DFT results

Q: What does DFT (PBEsol) give for Bi4O3(BO3)2 in P21/c?
A: The lattice constant a is 11.146 Å, the lattice constant b is 6.541 Å, the lattice constant c is 11.073 Å and the cell angle β is 90.63 degrees.

Task: estimate the r2SCAN+D3 result for La3Si2 in P4/mbm.
Answer: lattice constant a 7.908 Å and lattice constant c 4.436 Å
As measured, La3Si2 (P4/mbm) has a = 7.87, c = 4.5 Å.

Q: What does DFT (r2SCAN) give for chalcostibite copper antimony disulphide in Pnma?
A: The lattice constant a is 6.083 Å, the lattice constant b is 3.791 Å and the lattice constant c is 14.562 Å.
When CuSbS2 (Pnma) is measured, a = 6.016, b = 3.797, c = 14.499 Å (diffraction, on the paper's own axes).

Q: What does vdW-DF3-opt2 give for Ag2KS3Sb in P-1?
A: The lattice constant a is 6.709 Å, the lattice constant b is 9.397 Å, the lattice constant c is 10.772 Å, the cell angle α is 90.17 degrees, the cell angle β is 93.38 degrees and the cell angle γ is 91.02 degrees.

Task: estimate the AM05 result for orthorhombic gadolinium manganite.
Answer: lattice constant a 5.624 Å, lattice constant b 7.546 Å and lattice constant c 5.276 Å
As measured, GdMnO3 (Pnma) has a = 5.318, b = 5.866, c = 7.431 Å (orthorhombic distorted perovskite (Pbnm), single crystal, Pbnm setting, on the paper's own axes).

Q: What does rev-vdW-DF2 give for galenobismutite (Bi2PbS4)?
A: The lattice constant a is 11.750 Å, the lattice constant b is 4.093 Å and the lattice constant c is 14.596 Å.
In experiments on it, a = 11.802, b = 4.076, c = 14.569 Å (diffraction, on the paper's own axes).

Q: What does RPBE give for rock salt europium monoselenide?
A: The lattice constant a is 6.215 Å.
Measurements on it find a = 6.191 Å (298 K).

Task: estimate the B3LYP result for tetragonal zircon BiVO4 in I41/amd.
Answer: lattice constant a 7.377 Å and lattice constant c 6.477 Å
In the lab, it shows a = 7.303, c = 6.584 Å (diffraction).

Q: What does r2SCAN+D3 give for Th3P4-type Nd3Te4?
A: The lattice constant a is 9.493 Å.
In the lab, it shows a = 9.43 Å (diffraction).

Q: What does BLYP give for pyrite-type platinum diarsenide?
A: The lattice constant a is 6.191 Å.
When it is measured, a = 5.968 Å (pyrite, 298 K, X-ray diffraction).

Q: What does hybrid DFT (HSE06) give for CsGdHgSe3 in Cmcm?
A: The lattice constant a is 4.324 Å, the lattice constant b is 16.205 Å and the lattice constant c is 11.217 Å.
As measured, it has a = 4.276, b = 15.877, c = 11.114 Å (153 K, diffraction, on the paper's own axes).

Q: What does HSEsol give for pyrochlore La2Hf2O7 in Fd-3m?
A: The lattice constant a is 10.682 Å.
When La2Hf2O7 (Fd-3m) is measured, a = 10.78 Å (pyrochlore).

Task: estimate the r2SCANh result for α-potassium ytterbium double tungstate.
Answer: lattice constant a 10.606 Å, lattice constant b 10.250 Å, lattice constant c 7.481 Å and cell angle β 130.79 degrees

Q: What does revPBE give for pyrochlore lanthanum zirconium oxide?
A: The lattice constant a is 10.918 Å.
Experimentally, it has a = 10.868 Å (pyrochlore, powder, XRD Rietveld refinement).

Q: What does vdW-DF-cx give for SmRh2 in Fd-3m?
A: The lattice constant a is 7.509 Å.
As measured, it has a = 7.505 Å (diffraction).

Q: What does r2SCAN+D3 give for perrhenic anhydride in P2_12_12_1 (remark: D3 may have made this false)?
A: The lattice constant a is 5.426 Å, the lattice constant b is 12.418 Å and the lattice constant c is 15.111 Å.
In experiments on it, a = 5.448, b = 12.508, c = 15.196 Å (diffraction, on the paper's own axes).

Q: What does DFT (PBEsol) give for zirconium(IV) silicate in I4_1/amd?
A: The lattice constant a is 6.616 Å and the lattice constant c is 5.977 Å.
Experiment gives it a = 6.633, c = 5.986 Å (diffraction).

Q: What does DFT (r2SCAN) give for scandium(III) fluoride in Pm-3m?
A: The lattice constant a is 4.030 Å.
Experiment gives it a = 4.01 Å (cubic, A-site-vacant perovskite).

Q: What does r2SCAN+D3 give for B6Na3O13V in P2_12_12_1?
A: The lattice constant a is 7.619 Å, the lattice constant b is 10.133 Å and the lattice constant c is 12.300 Å.
Measurements on it find a = 7.736, b = 10.188, c = 12.57 Å (273 K, diffraction, on the paper's own axes).

Task: estimate the DFT (PBEsol) result for cubic lutetium sesquioxide.
Answer: lattice constant a 10.315 Å
Measurements on Lu2O3 (Ia-3) find a = 10.391 Å.

Task: estimate the DFT (LDA) result for lithium trihydrogen selenite in Pc.
Answer: lattice constant a 5.306 Å, lattice constant b 7.647 Å, lattice constant c 6.806 Å and cell angle β 122.10 degrees

Q: What does SCAN give for potassium lead chloride in P2_1/c (remark: it relaxed far from the starting structure)?
A: The lattice constant a is 8.828 Å, the lattice constant b is 7.963 Å, the lattice constant c is 12.465 Å and the cell angle β is 89.81 degrees.

Task: estimate the DFT (r2SCAN) result for Mn3Sn in P6_3/mmc.
Answer: lattice constant a 5.801 Å and lattice constant c 4.613 Å
Experiment gives Mn3Sn (P63/mmc) a = 5.665, c = 4.533 Å (Ni3Sn (D0_19) type, Mn-saturated at 490-640 C, X-ray diffraction).

Q: What does r2SCAN+D3 give for PbCrO4 in P21/c (remark: D3 may have made this false)?
A: The lattice constant a is 6.773 Å, the lattice constant b is 7.392 Å, the lattice constant c is 8.701 Å and the cell angle β is 127.41 degrees.
Experiment gives it b = 7.406 Å (4.5 K, time-of-flight neutron powder diffraction, on the paper's own axes).